According to HSE06 hybrid DFT, silver hexafluoroantimonate (space group R-3) has a theoretical energy band gap of 4.1 eV.
At the HSE06 hybrid DFT level, Ta₃Nb₂ (space group R-3m) (same cell size and shape as Ta₃Mo₂) shows a theoretical energy band gap of 0.0 eV.
According to GGA-PBEsol, ZrNb₂C (space group Cmmm) has a min. optical phonon freq. at Γ (imag. as negative) of 125.5 cm⁻¹.
According to SevenNet-l3i5 (machine-learned potential), FeZnSn₂O₆ (space group R3) has a V/N of 12 A^3/atom.
According to HSE06 hybrid DFT, YGa2Cu3O6 (space group C2/m) has a ΔHf of -1.8 eV per atom.
According to r2SCAN meta-GGA, MgZnSe₂ (space group P-4m2) has a V/N of 24 A^3/atom.
According to PET-MAD-S 1.6 (machine-learned potential), CsCdP (space group P4/nmm) has a shear modulus (VRH average) of 16.36 GPa, a Hill Young's modulus EH of 39.84 GPa, an elastic stiffness c11 of 55.28 GPa, an elastic stiffness c12 of 9.82 GPa, an elastic stiffness c13 of 14.91 GPa and an elastic stiffness c33 of 29.06 GPa.
At the HSE06 hybrid DFT level, Mo₂Sn₃Sb (space group Fmm2) shows a density of states N(E) averaged over approximately EF ± 0.2 eV of 0.321 states/eV per atom.
According to r2SCAN+D3(BJ), beta-gallium selenide (ε_biax = +1% in the (10-10) plane) has a theoretical minimum vertical band gap of 1.483 eV. In the lab, unstrained GaSe (P63/mmc) shows a smallest direct gap of 1.97 eV (powder, diffuse reflectance).
At the GGA-PBEsol level, CsGeSeS₂ (space group P1) shows an ε∞ (isotropic average) of 5.261 and a directionally averaged long-wavelength refractive index of 2.294.
According to GGA-PBEsol, Ca₂Mg₃Au (space group R-3m) (remark: doubtful) has a density of states N(E) averaged over approximately EF ± 0.2 eV of 0.680 states/eV per atom.
According to GGA-PBEsol, CaMgSb (space group I4/mmm) has a density of states N(E) averaged over approximately EF ± 0.2 eV of 0.254 states/eV per atom, a shear modulus (VRH average) of 30.74 GPa, a Hill Young's modulus EH of 75.40 GPa, an elastic stiffness c11 of 85.42 GPa, an elastic stiffness c12 of 38.35 GPa and an elastic stiffness c13 of 16.93 GPa.
According to TPSS, TaNbN (space group P4/nmm) has a theoretical energy band gap of 0.0 eV.
According to rigid-ion Morse (force field), BaSr5Zr6O18 (space group P-6m2) has a V/N of 15 A^3/atom.
According to DFT-LDA, Au₂AgNiIn₂ (space group C2) has a V/N of 17 A^3/atom.
At the HISS level, Sc₄Ag₄Al₃In (space group Imm2) shows a theoretical energy band gap of 0.0 eV.
According to N12, La₂PdCuAl₄ (space group Amm2) has a density of states N(E) averaged over approximately EF ± 0.2 eV of 0.469 states/eV per atom.
According to HSE06 hybrid DFT, RbSbTe₂ (space group R-3m) has a theoretical energy band gap of 1.1 eV.
At the DFT-LDA level, ZrAu2Zn (space group P4/mmm) shows a density of states N(E) averaged over approximately EF ± 0.2 eV of 0.586 states/eV per atom and a Fermi velocity averaged over the Fermi surface of 6.320 10⁵ m/s.
At the HSE06 hybrid DFT level, GaAl₄P₅ (space group I-4) (same cell size and shape as GaAl₄As₅) shows a theoretical energy band gap of 2.5 eV.
At the PET-OMAD-S (machine-learned potential) level, LiTiPdTl (space group F-43m) shows an isotropic aggregate VP of 4.063 km/s, a transverse acoustic velocity vT in polycrystalline form of 1.927 km/s and an elastic Debye temperature θD of 256.4 K.
At the DFT-LDA level, AgPdAl₂ (space group Fm-3m) shows a V/N of 15 A^3/atom.
At the vdW-DF-cx level, Na3AgO2 (space group Ibam) shows a V/N of 15 A^3/atom. When Na3AgO2 (Ibam) is measured, the volume is 14.74 Å³/atom (diffraction).
At the rev-vdW-DF2 level, Ba₂CuZn (space group R3m) (at 4.5 gigapascals) shows a density of states N(E) averaged over approximately EF ± 0.2 eV of 0.881 states/eV per atom and a Fermi velocity averaged over the Fermi surface of 3.514 10⁵ m/s.